Computed values

formula	symmetry	observed	theory	volume [Å³ per atom]
rhombohedral GaN (gallium mononitride)	R3m, #160	GaN (P63mc): volume 11.52 Å³/atom (diffraction)	DFT-r2SCAN	11.4